At the DFT (LDA) level, a sheet of WRe2S6 (remark: doubtful: the smearing may have much effect on the result) shows a maximum local spin moment of 0.001 Bohr magnetons.

According to DFT (r2SCAN), L12 AlZr₃ has a DOS within ~0.2 eV of EF of 0.686 states/eV per atom and an average Fermi velocity of 3.223 10⁵ m/s.

At the PW91 level, a Cu_Ni center in Ni₂CaSi (P6₃/mmc, hexagonal) (1 in 16) (remark: doubtful: it includes the strain energy of another functional's geometry) shows an energy of substitution of 0.39 eV.

At the DFT (LDA) level, Al₂YGe₂ (P3̄m1, trigonal) shows a DOS within ~0.4 eV of EF of 0.308 states/eV per atom.

According to DFT-PBEsol, a Zn_Cu center in L10 CuNi (1 in 16) has an energy of substitution of -0.65 eV.

At the rev-vdW-DF2 level, MoW₂S₄Se₂ (Cm, monoclinic) shows an atomic volume of 18.8 Å3/atom.

At the WC level, rock-salt SnAs (Fm-3m) shows an atomic volume of 24.0 Å3/atom.

According to DFT-PBEsol, an Ag_Ni center (16-fold site) in AuBe5-type Ni₅Zr (5% Ag) has a unit cell dimension a of 6.643 Å, a ⟨d⟩ from the doped site to its 16 NNs of 2.814 Å and a relative change in volume per atom of 1.655 %.

At the DFT-PBE level, the LaSi₂TaO₈(1 0 0) surface (I4̄m2, tetragonal) (3.4 Å film) shows an IP of 6.69 eV.

At the DFT-PBEsol level, the AlGa₃PAs₃(112̄0) surface (R3m, rhombohedral) (9.9 Å film) shows an IP of 5.12 eV.

According to DFT (r2SCAN), a Pb_In center (site 1 of 3) in In₇PAs₆ (R3, rhombohedral) (1 in 14) (remark: doubtful) has a net spin magnetization integrated over the cell of 0.334 Bohr magnetons and a maximum local spin moment of 0.040 Bohr magnetons.

At the SevenNet-0+D3(BJ) (machine-learned potential) level, Li₃PSeS₃ (Cm, monoclinic) shows a G_VRH of 5.96 GPa, a VRH-averaged elastic modulus E of 16.71 GPa, a highest zone-center phonon frequency of the computed cell of 464.7 1/cm, an energy of mixing ΔE_mix (reference states: Li₃PS₄ and Li₃PSe₄, both in space group I4̄2m) of 2.481 meV per atom, a Poisson's ratio (Voigt–Reuss–Hill average) of 0.403 and a longitudinal wave velocity of the polycrystalline aggregate of 3.866 km/s.

According to DFT (r2SCAN), the TiWC₂(101̄0) surface (R3̄m, rhombohedral) (3.5 Å film) (remark: doubtful: it includes the strain energy of another functional's geometry) has a specific surface energy of 2.84 J m⁻².

At the DFT-PBEsol level, Nb2WMo2 (R-3m) shows a formation enthalpy of -0.09 eV atom⁻¹.

According to PBE+D3(BJ), a sheet of TaMoSe4 (Cm) (1 layer) has a DOS within ~0.2 eV of EF of 0.614 states/eV per atom.

At the WC level, cubic BaSnO3 (Pm-3m) shows an incompressibility of 144 GPa. When it is measured, the bulk modulus is 178 GPa (cubic perovskite, powder, high-pressure x-ray diffraction).

At the DFT-PBE level, the SnSi₅(112̄0) surface (P3m1, trigonal) (6.0 Å film, hydrogen-capped) shows an IP of 4.86 eV.

At the SCAN level, a 2D sheet of Sb₂S₃ (C2/m, monoclinic) (3 layers) shows a calculated smallest direct gap of 1.090 eV. In experiments on bulk Sb2S3 (Pnma), the smallest direct gap is 1.72 eV (single crystal, direct, optical absorption).

According to DFT (r2SCAN), the alpha-KHF₂(1 0 0) surface (I4/mcm, tetragonal) (11.2 Å film) has a calculated smallest direct gap of 7.814 eV.

At the r²SCAN+D3(BJ) level, a neutral O vacancy in MgSn3O4 (I4mm) (32-atom cell, from the pure elements) shows a ΔEf of 4.82 eV.

According to rVV10, a Ga_Sn center in α-SnO (P4/nmm, tetragonal) (under -0.75% of biaxial strain in the (001) plane, 1 in 16) (remark: doubtful: it includes the strain energy of another functional's geometry) has an energy of substitution of 0.51 eV.

At the PBE+D3(BJ) level, Zn₃CdMgO₅ (Cm, monoclinic) shows a calculated energy gap of 0.72 eV.

At the PBE+D3(BJ) level, a sheet of Bi2InSbTe6 (Pm) (2 layers) (remark: doubtful) shows an electron affinity (EA) of 4.92 eV.

According to DFT-PBEsol, RhGe (Pnma, orthorhombic) has a unit cell dimension a of 5.673 Å, a lattice constant b of 3.255 Å, a lattice parameter c of 6.458 Å, a ρ_calc of 9.777 g/cm³, a mean NN distance of 2.463 Å and a shortest interatomic distance d_min of 2.463 Å. Measurements on it find a = 5.704, b = 3.215, c = 6.504 Å (orthorhombic MnP-type, Pnma setting, single crystal X-ray diffraction, on the paper's own axes) and a density of 9.7 g/cm³ (calculated from X-ray cell).